Within DFT-PBE, SnGe (space group R-3m) is found to have a density of states within about 0.4 eV of the Fermi level of 0.082 states/eV per atom.

Within DFT-r2SCAN, Co2Cu (space group I4/mmm) (remark: doubtful: it includes the strain energy of another functional's geometry) is found to have a formation energy of 0.11 eV per atom.

ZrPtSiGe (space group Pmm2) was studied in DFT (LDA), where its density of states within about 0.4 eV of the Fermi level equals 0.495 states/eV per atom.

A B substitutional on C (B_C) (site 1 of 3) in Hf4ZrC5 (space group R-3m) (with 6.67% boron) was studied in DFT-PBE, where its lattice constant a equals 3.301 Å, its lattice constant c equals 40.48 Å, its mean distance from the doped site to its 6 nearest neighbours equals 2.384 Å and its change in volume per atom equals 0.656 %.

Lu2SeS (space group P4/mmm) was studied in DFT-r2SCAN, where its volume equals 20.7 Å³ per atom.

Within SevenNet-l3i5 (machine-learned potential), Li4Ge4Ta3NbO20 (space group Pm) is found to have a bulk modulus of 99 GPa.

In2GaAs2Sb(010) (space group Imm2) (13.1 Å thick) was studied in PBEsol+D3(BJ) (remark: doubtful: it includes the strain energy of another functional's geometry), where its surface energy equals 0.80 J/m².

RuRhCoAl3 (space group Amm2) was studied in MACE-MPA-0 (machine-learned potential), where its lowest optical phonon at the zone centre (negative if imaginary) equals 140.7 cm⁻¹.

SnGeO4(100) (space group P-42_1m) (9.2 Å thick) was studied in CHGNet 0.3.0+D3(BJ) (machine-learned potential), where its surface energy equals 1.10 J/m².

hcp ruthenium(0001) (space group P6_3/mmc) (4.2 Å thick) was studied in DFT-PBE, where its density of states within about 0.2 eV of the Fermi level equals 1.438 states/eV per atom.

Within r2SCAN+D3(BJ), Sc4InN5 (space group C2/m) is found to have a formation energy of -1.80 eV per atom.

TaMoSe2Te2 (space group P3m1) was studied in r2SCAN+D3(BJ), where its density of states within about 0.4 eV of the Fermi level equals 0.391 states/eV per atom.

Within DFT-PBE, the neutral O vacancy (V_O) (next to 2 In and 4 Na) in InNa3O2 (space group Pmmm) (supercell size: 24 atoms, reference: pure elements) is found to have a formation energy of 1.40 eV.

Within DFT (LDA), In4Ga4S3Se5 (space group Pm) is found to have a formation energy of -0.58 eV per atom.

Within SevenNet-l3i5 (machine-learned potential), HfZr2GeO8 (space group P2/m) is found to have a formation energy of -2.89 eV per atom.

TiMo3Al3 (space group R3) was studied in DFT (LDA), where its lattice constant a equals 11.64 Å and its lattice constant c equals 2.680 Å.

The neutral W vacancy (V_W) (site 1 of 3) in W3MoGeSi7 (space group Cm) (supercell size: 36 atoms, reference: pure elements) was studied in rev-vdW-DF2 (remark: doubtful: it includes the strain energy of another functional's geometry), where its formation energy equals 2.53 eV.

Within DFT-PBE, a neutral Ga vacancy (site 2 of 3) in In3Ga3Al2N8 (space group Cm) (32-atom cell) (remark: doubtful: the moment doesn't fit the electron count, so bands are partly filled on this k-mesh) is found to have a theoretical widest gap near the Fermi level of 0.284 eV and a theoretical gap between filled and empty levels of 0.000 eV.

Within DFT-r2SCAN, orthorhombic tin selenide (space group Pnma) (remark: doubtful: it includes the strain energy of another functional's geometry) is found to have a formation energy of -0.46 eV per atom. Experimentally, SnSe (Pnma) has a formation enthalpy of -88.6 kJ/mol.

Al2NP(11-20) (space group R3m) (8.6 Å thick) was studied in DFT-PBEsol, where its surface energy equals 0.53 J/m².

3R-MoS2 (space group R3m) was studied in non-SCC DFTB+LJ (tight binding), where its hole mass (harmonic mean over directions) equals 0.651 m_e. Experiment gives MoS2 (2H, P63/mmc) a hole mass of 0.8 m_e (in the basal plane, 20 K, ARPES).

In2BAs3 (space group Imm2) was studied in PW91, where its volume equals 23.9 Å³ per atom.

Within PET-OMat-S (machine-learned potential), a neutral S vacancy (next to 3 Cd and 1 Mg) in CdMgS2 (space group P3m1) (36-atom cell, from the pure elements) is found to have a formation energy of 2.63 eV.

A Ti substitutional on Hf (Ti_Hf) in HfZr2CN2 (space group I4mm) (1 in every 5 substituted) was studied in DFT-PBE, where its density of states within about 0.4 eV of the Fermi level equals 0.261 states/eV per atom.

In substituting for Sn in SrLiSn (space group P63/mmc) (8.33% In) was studied in RPBE, where its density of states within about 0.4 eV of the Fermi level equals 0.240 states/eV per atom.

Within DFT (LDA), Hf2Nb4B3C2 (space group C2) (remark: doubtful: it includes the strain energy of another functional's geometry) is found to have a formation energy of -0.62 eV per atom.

KTl2Bi(110) (space group Fm-3m) (8.6 Å thick) was studied in DFT-PBE, where its surface energy equals 0.23 J/m².

SrBiSbO6 (space group P312) was studied in PBEsol+D3(BJ), where its mean electron effective mass equals 0.40 electron masses.

TiTa2Nb2N5 (space group C2/m) was studied in DFT-PBEsol, where its density of states within about 0.2 eV of the Fermi level equals 0.352 states/eV per atom, its shear modulus (Hill average) equals 152.4 GPa and its Young's modulus (Hill average) equals 396.3 GPa.

Within PET-MAD-S 1.6 (machine-learned potential), a W substitutional on Nb (W_Nb) in TaNbC2 (space group Pmma) (1 in every 8 substituted) is found to have a substitution energy of 1.11 eV.

YbMg2Sb2 (space group P-3m1) was studied in r2SCAN+D3(BJ) (remark: doubtful: it includes the strain energy of another functional's geometry), where its formation energy equals -0.90 eV per atom.

tetragonal scheelite KO4I(001) (9.7 Å thick) was studied in PBE0@PBE, where its ionization potential equals 9.54 eV.